Computed values

compound  symmetry  case  functional  result  expt.
tetragonal Al2BP2As  I-4m2  -  PET-OMat-S (machine-learned potential)  G_VRH 52.43 GPa; isotropic Young's modulus in the Voigt–Reuss–Hill (VRH) scheme 132.3 GPa; elastic tensor component C11 165.7 GPa; elastic tensor component C12 36.29 GPa; elastic tensor component C13 65.64 GPa; elastic tensor component C33 170.8 GPa  -
La5InSe4  I4/m  +2% uniaxial strain along [110], other dimensions held  DFT (PBEsol)  electronic DOS in a window of about ±0.2 eV centered on the Fermi energy 0.494 states/eV per atom; total energy per atom referenced to zero strain 4.316 meV/atom; σ_uniaxial (tensile > 0) 2.405 GPa  -
trigonal Pb2BO3Br  P321  -  AM05  bulk elastic modulus 28 GPa  -
monoclinic La2YCu3O6  C2/m  -  DFT (PBEsol)  ΔEf -2.38 eV per atom  -
orthorhombic dimanganese nitride  Pnnm  -1% biaxial strain in the (001) plane  HSE06 hybrid DFT  theoretical band gap 0.00 eV  -
C32H30O8S2  P-1  at 0.5 GPa  rVV10  theoretical lowest direct bandgap 0.716 eV  -
orthorhombic titanium triselenide  Cmcm  +2.4% biaxial strain in the (010) plane, other dimensions held  HSE06+D3(BJ)  theoretical lowest direct bandgap 0.723 eV  -
trigonal YLuSc2O6  P-3m1  -  DFT (PBEsol)  ΔEf -3.59 eV per atom  -
trigonal In6P2AsSb3  P3m1  -  DFT (PBEsol)  elastic tensor component C44 19.04 GPa; polycrystalline Poisson's ratio ν (Hill average) 0.298; empirical Vickers hardness estimate 3.538 GPa; longitudinal acoustic velocity (polycrystalline average) 3.875 km s⁻¹; vt (polycrystal) 2.077 km s⁻¹; Debye temperature from elastic wave velocities 221.4 K  -
tetragonal Pt2CoAl4  P4/mmm  -  HSE06 hybrid DFT  ΔEf -1.02 eV per atom  -
hexagonal Mo2Ga2C  P6_3/mmc  -1.6% uniaxial strain along [0001]  DFT (PBEsol)  electronic DOS in a window of about ±0.2 eV centered on the Fermi energy 0.408 states/eV per atom; total energy per atom referenced to zero strain 3.336 meV/atom; σ_uniaxial (tensile > 0) -4.920 GPa  -
monoclinic Ti8CoIr  P2_1/m  -  rVV10  electronic DOS in a window of about ±0.4 eV centered on the Fermi energy 1.309 states/eV per atom  -
tetragonal Pd3FePt4  P4/mmm  on the lattice of Mn3FePt4  PET-OMat-S (machine-learned potential)  bulk elastic modulus 115 GPa  -
trigonal zinc monoxide  P3m1  -  DFT (PBEsol)  V/N 11.9 Å3/atom  ZnO (P63mc): volume 11.80 Å³/atom (diffraction)
monoclinic W4S3Se5  Pm  +0.8% biaxial strain in the (001) plane  HSE06@PBE  theoretical band gap 1.35 eV  -
monoclinic Cu4Zn2SiGeSe6Te2  Pm  +5.4% shear strain between [010] and [100]  PET-MAD-S 1.6 (machine-learned potential)  total energy per atom referenced to zero strain 6.533 meV/atom; shearing stress 1.708 GPa  -
tetragonal CsCd4Bi3  P4/mmm  -  r2SCAN meta-GGA  ρ 7.320 g/cm3; mean NN distance 3.120 Å; cell length a 4.847 Å; length of lattice vector c 11.68 Å; mean bond length between the Cd site and its 9 nearest neighbours 3.300 Å  -
orthorhombic Mg2Zn3S5  Imm2  -1% uniaxial strain along [010]  MACE-MPA-0 (machine-learned potential)  total energy per atom referenced to zero strain 0.463 meV/atom; σ_uniaxial (tensile > 0) -0.698 GPa  -
rhombohedral Mg2In3  R-3m  -4.5% biaxial strain in the (11-20) plane, other dimensions held  SevenNet-0 (machine-learned potential)  total energy per atom referenced to zero strain 29.69 meV/atom; half-trace of the in-plane stress tensor (compression negative) -4.848 GPa  -
orthorhombic InAlBP3  Imm2  -  r2SCAN meta-GGA  reciprocal of the direction-averaged inverse hole effective mass 0.276 m0  -
orthorhombic Cd2Mg3S3Se2  Imm2  -  DFT (PBEsol)  ΔEf -1.04 eV per atom  -
rhombohedral Be2Mg3Se2Te3  R3m  -1% biaxial strain in the (0001) plane  SCAN+rVV10  V/N 25.7 Å3/atom  -
monoclinic lanthanum monosilicate  C2/c  -  HSE12s  theoretical band gap 5.78 eV  La2SiO5 (P21/c): optical gap 4.94 eV (undoped, indirect-allowed Tauc plot, diffuse reflectance)
tetragonal NbV3  P4/nmm  -  DFT (PBEsol)  electronic DOS in a window of about ±0.2 eV centered on the Fermi energy 1.529 states/eV per atom  -